First-principles data

Within MN15-L, α-O in C2/m (-4.5% biaxial strain in the (100) plane) is found to have a net spin moment of 1.00 μ_B/atom.
Within r²SCAN0, K2MnS2 in Ibam (+1.5% uniaxial strain along [100]) is found to have a net spin moment of 1.00 μ_B/atom.
silver chromium thiophosphate in P2/c was studied in LAK (remark: not the ground state), where its net spin moment equals 0.30 μ_B/atom.
CrMnPt6 in P4/mmm was studied in PBEsol+SOC, where its net spin moment equals 0.84 μ_B/atom.
Within DFT (PBEsol), Ca2CrO4 in I4/mmm is found to have a net spin moment of 0.26 μ_B/atom.
Within DFT-LDA, BaFe2Si in P63/mmc is found to have a net spin moment of 0.32 μ_B/atom.
TiCo5 in Cm (+1.5% biaxial strain in the (010) plane, other dimensions held) was studied in DFT (PBEsol), where its net spin moment equals 0.89 μ_B/atom.
L12 VPd3 (moments aligned ↑↑↓↓) was studied in r2SCAN meta-GGA, where its net spin moment equals 0.00 μ_B/atom.
Within DFT-LDA, UFeSe3 in Cmcm is found to have a net spin moment of 0.40 μ_B/atom.
Within DFT (PBEsol), TmAgSe2 in P-421m is found to have a net spin moment of 0.47 μ_B/atom.
Within r2SCAN meta-GGA, Mg2ScNi9 in R-3m (biaxially strained by +1% in the (0001) plane) is found to have a net spin moment of 0.24 μ_B/atom.
Within DFT (PBEsol), Eu2CN2O2 in P-3m1 is found to have a net spin moment of 1.71 μ_B/atom.
Co5Ag3 in Pmm2 was studied in TASK, where its net spin moment equals 1.20 μ_B/atom.
Within r2SCAN meta-GGA, trimanganese silicide in Pm-3n (ferromagnetic) is found to have a net spin moment of 1.13 μ_B/atom.
Within HSE06 hybrid DFT, triiron boride in I-42m (biaxially strained by +1.5% in the (001) plane) is found to have a net spin moment of 1.96 μ_B/atom.
full-Heusler TiCo2Sn ((110)-plane biaxial strain: +3%, cell clamped out of plane) was studied in rSCAN, where its net spin moment equals 0.50 μ_B/atom. Experiment gives unstrained TiCo2Sn (Fm-3m) a saturation moment per atom of 0.49 μB.
NpRh2Ge2 in I4/mmm was studied in HSE06 hybrid DFT, where its net spin moment equals 0.84 μ_B/atom.
Within HSE12s, ZrMnZn3Hg in R3m (+0.8% uniaxial deformation along [0001]) is found to have a net spin moment of 0.58 μ_B/atom.
BaCaMnO4 in I4mm (+0.5% uniaxial strain along [001]) was studied in r²SCANh, where its net spin moment equals 0.00 μ_B/atom.
PdNi7 in P-6m2 was studied in HISS, where its net spin moment equals 0.81 μ_B/atom.
Ru2CoPt4Cu in P4/mmm was studied in r2SCAN meta-GGA, where its net spin moment equals 0.78 μ_B/atom.
Within r²SCAN+SOC, WCr2PtN in P4/mmm is found to have a net spin moment of 0.00 μ_B/atom.
Within MS-PBEl, ScHfIrCo in F-43m (+2% biaxial strain in the (110) plane) is found to have a net spin moment of 0.27 μ_B/atom.
Within r2SCAN meta-GGA, Ba3Tb2O5Cl2 in I4/mmm is found to have a net spin moment of 1.00 μ_B/atom.